Calculated properties

- CdIn2O4 [Fd-3m], on the lattice of CdGa2O4: PBE0@PBE computed direct band gap 3.973 eV
- t-Se: DFT (PBE) (remark: doubtful) lattice parameter along the a axis 4.507 Å [measured: a = 4.36, c = 4.95 Å (gray (hexagonal))]
- antifluorite K2ReCl6: DFT (PBEsol) mean atomic volume 26 Å^3/atom [measured: volume 26.64 Å³/atom (diffraction)]
- ordered Ta0.5Nb0.5C [#166]: DFT (r2SCAN) density of states N(E) averaged over approximately E_F ± 0.2 eV 0.324 states/eV per atom, average Fermi velocity 7.495 10⁵ m/s